Computed values

crystal; symmetry; case; theory; remark; result; expt.
indium vanadium selenide InVSe3; P21/m; -; DFT-HSE06; -; calculated Eg (direct) 1.16 eV; -
lanthanum chromium nitride LaCrN3; C2/c; -; GW (G0W0 from r2SCAN); -; "calculated Eg (direct) 2.17 eV; calculated Eg^SOC 2.12 eV; calculated SOC-corrected minimum direct gap 2.17 eV"; -
silver molybdate (Ag2MoO4); Fd-3m; on the r2SCAN structure; G0W0 from PBE; -; calculated Eg (direct) 3.65 eV; optical gap 3.38 eV (the highest of five samples, the lowest being 3.30 eV, at an unstated temperature, by diffuse reflectance, on a powder)
γ-copper(I) bromide; F-43m; on the r2SCAN structure; G0W0 from r2SCAN; -; calculated Eg (direct) 2.45 eV; band gap 3.08 eV (direct)
terbium vanadium oxide TbVO3; P21/c; -; DFT-HSE06; 4f levels left out; calculated Eg (direct) 2.79 eV; -
bismuth copper sulfide BiCuS; P1; -; GW (G0W0 from HSE06); -; "calculated Eg (direct) 0.24 eV; renormalisation factor Z at the valence-band maximum 0.68; quasiparticle renormalization factor Z at the CBM 0.71"; -
Ag2SnTeSe2; Cmc21; -; GW (G0W0 from HSE06); -; "calculated Eg (direct) 1.07 eV; calculated Eg^SOC 0.97 eV; calculated SOC-corrected minimum direct gap 0.97 eV"; -
C12H14IN6O2S; P-1; -; r2SCAN+rVV10; -; "calculated Eg (direct) 0.63 eV; calculated Eg^SOC 0.62 eV"; -